First-principles data

Q: What does r2SCAN give for W4Ta3ReSn4 (space group Amm2)?
A: The average volume per atom is 19.4 Å3/atom.

Q: What does PBEsol give for Y3Pt3Sn (space group Cmcm)?
A: The average volume per atom is 21.8 Å3/atom.

Q: What does LDA give for GeSi5 (space group P-3m1) (under uniaxial strain of +2% in the [0001] direction) (remark: doubtful: the gap is so narrow that the bands may be inverted)?
A: The electron effective mass is 0.27 m₀.

Q: What does r2SCAN+SOC give for uranium arsenide (space group P63/mmc) (initially NiAs-type)?
A: The D(E) averaged from about 0.2 eV below to about 0.2 eV above E_F is 1.265 states/eV per atom, the maximum site-projected spin moment is 2.318 μ_B and the maximum absolute local orbital moment is 1.338 μ_B.
As measured, UAs (NaCl type, Fm-3m) has an ordered moment of 2.24 μB (for U, type IA phase, just below the 63 K moment-jump transition, neutron diffraction).

Task: estimate the r2SCAN result for α-manganese sesquioxide (space group Ia-3).
Answer: a-axis length 9.419 Å, volumetric mass density 5.020 g/cm3 and average nearest-neighbour interatomic distance 1.921 Å
Measurements on it find a = 9.391 Å (cubic, X-ray diffraction) and a density of 5.032 g/cm³ (bixbyite, Tl2O3 type, 298 K, X-ray density).

Task: estimate the r2SCAN+rVV10 result for PbH3BCl5NSi (space group P21/m).
Answer: electron effective mass 0.91 m₀

Q: What does LDA give for NbZrVS6 (space group P3m1)?
A: The D(E) averaged from about 0.2 eV below to about 0.2 eV above E_F is 0.479 states/eV per atom, the near-E_F spin polarization is 22.99 % and the maximum site-projected spin moment is 0.963 μ_B.

Task: estimate the PBEsol result for Mg4ZnTe5 (space group R3m).
Answer: volumetric mass density 4.121 g/cm3, average nearest-neighbour interatomic distance 2.738 Å, a-axis length 4.492 Å, length of lattice vector c 55.39 Å and average distance from the Te site to its 4 nearest neighbors 2.758 Å

Q: What does PET-OMat-S (machine-learned potential) give for Pb2H2Cl4 (space group P21/c) (remark: doubtful: it includes the strain energy of another functional's geometry)?
A: The ΔH_f is -0.67 eV/atom.

Q: What does PBEsol give for K2CdGeSe3S (space group Cmm2)?
A: The electron effective mass is 0.45 m₀.

Q: What does LDA give for titanite-type CaGe2O5 (space group C2/c)?
A: The calculated direct band gap is 2.684 eV.

Task: estimate the r2SCAN result for BaMnSb2O8 (space group C2/m) (ferromagnetic alignment).
Answer: maximum site-projected spin moment 2.795 μ_B

Q: What does SevenNet-0 (machine-learned potential) give for scandium niobate (space group C2/c)?
A: The Debye characteristic temperature from elastic data is 483.5 K.

Task: estimate the SG4 result for K2CdPb (space group Cmcm).
Answer: average volume per atom 37.9 Å3/atom
When K2CdPb (Ama2) is measured, the volume is 38.04 Å³/atom (diffraction).

Q: What does LDA give for Ag3Zn (space group Pm-3m) (keeping the Ag3Hg lattice)?
A: The D(E) averaged from about 0.2 eV below to about 0.2 eV above E_F is 0.280 states/eV per atom and the mean Fermi velocity ⟨v_F⟩ is 11.52 10⁵ m/s.

Task: estimate the LDA result for MoIr2 (space group P6/mmm) (keeping the MoNi2 lattice).
Answer: calculated electronic band gap 0.00 eV

Q: What does BEEF-vdW give for Zr5Bi (space group Cmmm)?
A: The D(E) averaged from about 0.2 eV below to about 0.2 eV above E_F is 1.166 states/eV per atom.

Q: What does r2SCAN give for CdPb4S5 (space group I4/mmm)?
A: The electron effective mass is 0.26 m₀.

Q: What does r2SCAN+D3(BJ)-ATM give for C16H8Br8GaS4Se8 (space group C2/c)?
A: The D(E) averaged from about 0.4 eV below to about 0.4 eV above E_F is 0.070 states/eV per atom.

Task: estimate the PET-MAD-S 1.6 (machine-learned potential) result for TaHfW4 (space group C2/m).
Answer: Hill-averaged shear modulus G_H 94.30 GPa, VRH Young's modulus 242.6 GPa, ν_H 0.286, polycrystalline longitudinal sound velocity 4.203 km/s, transverse sound velocity v_t of the polycrystalline aggregate 2.300 km/s and Debye characteristic temperature from elastic data 297.0 K

Q: What does r2SCAN+D3(BJ) give for C8H12O4 (space group P-1) (at 2 GPa) (remark: doubtful)?
A: The electron effective mass is 3.94 m₀.

Q: What does r2SCAN give for CsClF2 (space group P63/mmc)?
A: The calculated direct band gap is 4.087 eV.

Task: estimate the PBE+U result for Ba3B2Cr3O12 (space group P-62m).
Answer: average volume per atom 12.7 Å3/atom

Task: estimate the PBEsol+D3 result for MgHgSn2P4 (space group I-4).
Answer: Hill-averaged shear modulus G_H 28.93 GPa, VRH Young's modulus 76.54 GPa, elastic modulus C11 95.90 GPa, elastic modulus C12 61.28 GPa and elastic modulus C13 59.59 GPa